[r²SCAN] MgCdSn₂As₄ [I4̄]: electronic part of the relative permittivity at the r²SCAN level = 11.69
[GW (G0W0 from r2SCAN)] K₂TiO₂(O₂) [C2/c], start: r²SCAN: computed E_gap = 6.0 eV
[HSE06+D3] Sb₂Se₃ [Pnma]: computed E_gap = 1.4 eV; vs experiment: band gap = 1.2 eV (orthorhombic, 0 K, approximate)
[r²SCAN] AgIn₁₅Sn₁₆O₅₆ [R3̄m]: computed E_gap = 0.1 eV
[HSE06] Lu₈Si₈O₂₇ [P1]: computed E_gap = 4.3 eV
[r²SCAN] BaPd4Si4 [I4/m]: ΔE_f = -0.6 eV/atom
[r²SCAN] hexagonal MnInO₃ [P6₃cm]: site magnetic moment (max.) = 3.17 μ_B, magnetization = 0.27 T, energy by which FM order is favored over the best competing order = -72 meV per magnetic atom; vs experiment: ordered moment = 3.25 μB (for Mn, at 1.5 K, by neutron diffraction, on a powder)
[r²SCAN] Li₂U₃V₂O₁₅ [I4₁/amd]: volumetric mass density = 5.32 g/cm³, energy relative to competing phases = -7 meV/atom, E_coh = 6.19 eV/atom